{"formula": "Sn3TiO5", "sg": "R3", "xc": "r²SCAN+rVV10", "calculated electronic band gap [eV]": 2.29}
{"formula": "ordered Ge0.75Si0.25O2", "sg": "Cmmm", "xc": "HSE", "calculated electronic band gap [eV]": 4.44}
{"formula": "ZrSb4O8", "sg": "P-4b2", "xc": "HSE", "calculated electronic band gap [eV]": 3.80}
{"formula": "BeZnSi2N4", "sg": "I-4", "xc": "r²SCANh", "calculated electronic band gap [eV]": 4.78}
{"formula": "ScBiS3", "sg": "R3m", "xc": "vdW-DF-cx", "calculated electronic band gap [eV]": 1.49}
{"formula": "monoclinic tungsten dioxide", "xc": "r²SCAN", "calculated electronic band gap [eV]": 0.00}
{"formula": "CsHTe", "sg": "I4/m", "xc": "HSE", "calculated electronic band gap [eV]": 2.98}
{"formula": "chromium tantalate", "sg": "P2/m", "xc": "r²SCAN+U", "calculated electronic band gap [eV]": 2.07, "experimental value": "CrTaO4 (alloy, P42/mnm): band gap 2.82 eV (UV-vis diffuse reflectance)"}
{"formula": "BeAl2Se4", "sg": "I-4", "xc": "HSE", "calculated electronic band gap [eV]": 3.28}
{"formula": "SnPrKTeSe2", "sg": "P3m1", "xc": "HSE", "remark": "4f levels left out", "calculated electronic band gap [eV]": 1.64}
{"formula": "Ga6Ni9Li2Ge2", "sg": "R-3m", "xc": "r²SCAN", "calculated electronic band gap [eV]": 0.00}
{"formula": "TiTaIrPtGe2", "sg": "Pmm2", "xc": "HSE", "calculated electronic band gap [eV]": 1.33}